When unstrained Si (Ia-3) is measured, the volume is 18.26 Å³/atom (diffraction). According to LDA, silicon (Ia-3) (biaxially strained by +2% in the (001) plane) has an average volume per atom of 18.4 Å³/atom.
According to PET-OMat-S (machine-learned potential), NiCo2RuSi8 (P2/m) (biaxially strained by -0.5% in the (001) plane) has an average volume per atom of 13.6 Å³/atom.
At the PBE level, Cr4AlCuS8 (F-43m) shows an average volume per atom of 17.7 Å³/atom.
According to PBEsol, ScHfMg2Ca2Ge4 (Amm2) (biaxially strained by +0.8% in the (001) plane) has an average volume per atom of 20.8 Å³/atom.
According to PBE+D3(BJ), V2WMoS8 (P-6m2) has an average volume per atom of 16.9 Å³/atom.
At the PBE level, Pb3CdTeSe3 (Cm) shows an average volume per atom of 31.2 Å³/atom.
At the r2SCAN level, ordered Cd0.8Zn0.2Se (I-4m2) ([001] axis strained uniaxially by +0.8%) shows an average volume per atom of 27.6 Å³/atom.
At the LDA level, SnTiBa2O6 (P4/mmm) (biaxially strained by -2% in the (110) plane) shows an average volume per atom of 12.7 Å³/atom.
At the PET-OMat-S (machine-learned potential) level, ScV2N2Br (P-6m2) shows an average volume per atom of 13.3 Å³/atom.
According to revPBE+D3(BJ), ordered CdSe0.5Te0.5 (R3m) (biaxially strained by -2% in the (0001) plane) has an average volume per atom of 30.6 Å³/atom.
According to PBE, Cu6SbAsS8 (Pm) (biaxially strained by -2.4% in the (100) plane) has an average volume per atom of 18.7 Å³/atom.
According to PET-OMat-S (machine-learned potential), ordered Sn0.5Si0.5O2 (C2) ([100] axis strained uniaxially by -2%) has an average volume per atom of 18.4 Å³/atom.
At the MACE-MPA-0 (machine-learned potential) level, ordered Sn0.5Si0.5C (P3m1) shows an average volume per atom of 13.5 Å³/atom.
According to PET-MAD-S 1.6 (machine-learned potential), Cd2PbF6 (I4/mmm) has an average volume per atom of 14.3 Å³/atom.
Measurements on TaC (Fm-3m) find a volume of 11.04 Å³/atom (diffraction). According to PET-OMat-S (machine-learned potential), TaC (P63/mmc) has an average volume per atom of 13.2 Å³/atom.
According to PBEsol+D3, AlTlPAs (R3m) has an average volume per atom of 24.7 Å³/atom.
At the PBE level, CdAs2 (Pna21) shows an average volume per atom of 28.5 Å³/atom.
In experiments on HfGeTe4 (Cmc21), the volume is 29.03 Å³/atom (290 K, diffraction). According to SevenNet-l3i5 (machine-learned potential), HfGeTe4 (Cmc2_1) has an average volume per atom of 31.8 Å³/atom.
At the PBEsol level, D022 titanium trialuminide (I4/mmm) shows an average volume per atom of 15.6 Å³/atom.
Experimentally, unstrained KF (Fm-3m) has a volume of 19.11 Å³/atom (diffraction). At the r2SCAN+D3(BJ)-ATM level, B1 potassium fluoride ([001] axis strained uniaxially by +1%) shows an average volume per atom of 18.7 Å³/atom.
At the MACE-MPA-0 (machine-learned potential) level, TiVO4 (Pnc2) (-3.6% biaxial strain in the (100) plane) shows an average volume per atom of 10.0 Å³/atom.
According to r2SCAN, Sc2CO (R-3m) (biaxially strained by +1.6% in the (0001) plane) has an average volume per atom of 12.4 Å³/atom.
At the PBE level, GaInBAs3 (P3m1) shows an average volume per atom of 22.3 Å³/atom.
According to PET-MAD-S 1.6 (machine-learned potential), Ga4NP3 (R3m) has an average volume per atom of 17.9 Å³/atom.